In experiments on unstrained KNbO3 (P4mm), the volume is 12.98 Å³/atom (diffraction). r2SCAN predicts that rhombohedral potassium niobate (biaxially strained by -4.5% in the (11-20) plane) has a V/N of 12.3 Å³/atom.
rVV10 predicts that Cd2 Pb4 Se5 Te1 [#164] has a hole effective mass mh* harmonically averaged over directions of 0.229 mₑ.
PET-OMat-S (machine-learned potential) predicts that RbGdTe2 [R-3m] has an elastic tensor component C44 of 15.97 GPa, a Poisson's ratio νH in the Hill approximation of 0.254, a longitudinal acoustic velocity (polycrystalline average) of 2.955 km s⁻¹, a transverse wave speed cT in a polycrystalline solid of 1.698 km s⁻¹ and an elastic Debye temperature θD of 165.5 K.
HSE06+D3 gives HfPt2S2Se4 [P3m1] (at 0.5 GPa) a V/N of 21.4 Å³/atom.
Measurements on Cd3 Cl3 P1 (P-3m1) find a volume of 25.71 Å³/atom (diffraction). vdW-DF3-opt2 gives Cd3 Cl3 P1 [#6] a V/N of 28.3 Å³/atom.
In the lab, unstrained CuSbS2 (Pnma) shows a band gap of 1.5 eV (approximate). HSE06 gives chalcostibite CuSbS2 [Pnma] (-2.4% uniaxial strain along [010]) a computed band gap Eg of 1.75 eV.
MACE-MPA-0+D3(BJ) (machine-learned potential) gives Ba4 Bi2 O1 [#107] an enthalpy of formation of -1.50 eV per atom.
r2SCAN predicts that Al3 Cu7 Ru2 [#119] (biaxially strained by +2% in the (001) plane) has a lattice parameter a of 3.759 Å, a cell length c of 21.28 Å, a density ρ of 8.037 g/cm³, a mean nearest-neighbour distance of 2.549 Å, a minimum first-shell coordination distance d_min of Cu of 2.514 Å and a longest center-to-vertex distance in the Cu coordination polyhedron of 2.663 Å.